Computed values

With SevenNet-l3i5 (machine-learned potential), we obtain for TaMoRh2 (P4/mmm, no. 123) (3 + 3 superlattice) a mean atomic volume of 15.5 A^3/atom. With PBEsol, we obtain for Hf4InGaC2 (P-3m1, no. 164) (3 + 3 superlattice) a mean atomic volume of 16.5 A^3/atom. Calculations on Cr2As (Fm-3m, no. 225) with PET-OMat-S (machine-learned potential) (remark: not the ground state) yield a mean atomic volume of 15.7 A^3/atom. Experimentally, Cr2As (P4/nmm) has a volume of 13.64 Å³/atom (diffraction). With MS-PBEl, we obtain for CeS2 (Fm-3m, no. 225) a mean atomic volume of 23.6 A^3/atom. When CeS2 (Pnma) is measured, the volume is 22.42 Å³/atom (diffraction). With PBEsol, we obtain for Ta8MnFeP2 (P422) (1 + 1 superlattice) a mean atomic volume of 15.5 A^3/atom. Calculations on cubic TiS2 (Fd-3m, no. 227) with r2SCAN yield a mean atomic volume of 19.7 A^3/atom. Experimentally, TiS2 (C2/m) has a volume of 39.12 Å³/atom (diffraction). With PBEsol, we obtain for AgInSeS (R-3m, no. 166) (2 + 2 superlattice) a mean atomic volume of 20.4 A^3/atom. With HSE06, we obtain for BaSrCaMg (P4mm, no. 99) (1 + 1 superlattice) a mean atomic volume of 46.2 A^3/atom. Calculations on MnCo (Cmcm, no. 63) with r2SCAN yield a mean atomic volume of 10.1 A^3/atom. With SevenNet-0 (machine-learned potential), we obtain for Ni2C (P63/mmc, no. 194) a mean atomic volume of 9.4 A^3/atom. With HSE12s, we obtain for MnGaB (C2/m, no. 12) a mean atomic volume of 10.2 A^3/atom. With r2SCAN, we obtain for monoclinic CoGe (C2/m, no. 12) a mean atomic volume of 13.0 A^3/atom.